1. NaLiSrSiO4 (#82), -1% (001) biaxial strain: B1WC computed direct band gap 6.562 eV
2. HfPb2GeO8 (#35): evGW0@r2SCAN computed direct band gap 1.262 eV
3. 4H-GeC (#186): GGA-PBEsol computed direct band gap 3.124 eV
4. SnGe4Si (#156): HSE12 computed direct band gap 0.376 eV
5. Cs2AlCl5 (#107): HLE16 computed direct band gap 5.710 eV
6. NaInO2 (#122): GGA-PBEsol (remark: doubtful: it relaxed to a cell whose proportions differ from the given one's by over 8%) computed direct band gap 1.472 eV [observed: NaInO2 (rhombohedral delafossite, R-3m): band gap 3.9 eV (powder, diffuse reflectance spectroscopy)]
7. ScGaN2 (#166), under uniaxial strain of +2.4% in the [11-20] direction: evGW0@r2SCAN computed direct band gap 4.119 eV
8. K2SnH6 (#225): GGA-PBEsol computed direct band gap 1.432 eV
9. LaCu2InO4 (#164), +3% biaxial strain parallel to (0001), zero out-of-plane strain: OFR2 computed direct band gap 0.332 eV
10. Sc2O3 (#194): DFT-LDA computed direct band gap 3.139 eV [observed: Sc2O3 (Ia-3): band gap 5.7 eV]
11. ScInSb2S6 (R3m), -3% biaxial strain in the (0001) plane: GW (G0W0@PBEsol) computed direct band gap 1.261 eV
12. TeO3 (#167): evGW@r2SCAN computed direct band gap 4.052 eV
13. Al2AsBi (#21), at the lattice parameters of Al2AsSb: revTPSS computed direct band gap 0.808 eV
14. MgCd3Te3S (#8): HSE06 hybrid DFT computed direct band gap 1.888 eV
15. MgWS4 (#15): rVV10 computed direct band gap 0.723 eV
16. LiSrP (#187): MS2 computed direct band gap 1.467 eV
17. SbNbO4 (Cmc21), -1.6% biaxial strain in the (001) plane: SG4 computed direct band gap 2.342 eV [observed: unstrained SbNbO4 (Pna21): band gap 3.1 eV (powder)]
18. CCl4 (#121): DD-r2SCANH computed direct band gap 8.800 eV
19. PbTiF6 (#225), under uniaxial strain of -3% in the [001] direction: HSE06 hybrid DFT computed direct band gap 5.230 eV
20. K5AuO2S (#123): mBJ computed direct band gap 3.502 eV
21. Ca4PCl5 (C2/m): DD-RSH-CAM computed direct band gap 4.024 eV
22. MgCd3S4 (#121): GW (G0W0@r2SCAN) computed direct band gap 2.982 eV
23. Cs3ClI2 (#164): r2SCANh computed direct band gap 5.006 eV
24. SbSO3F (P21/m): r2SCANh+SOC computed direct band gap 5.081 eV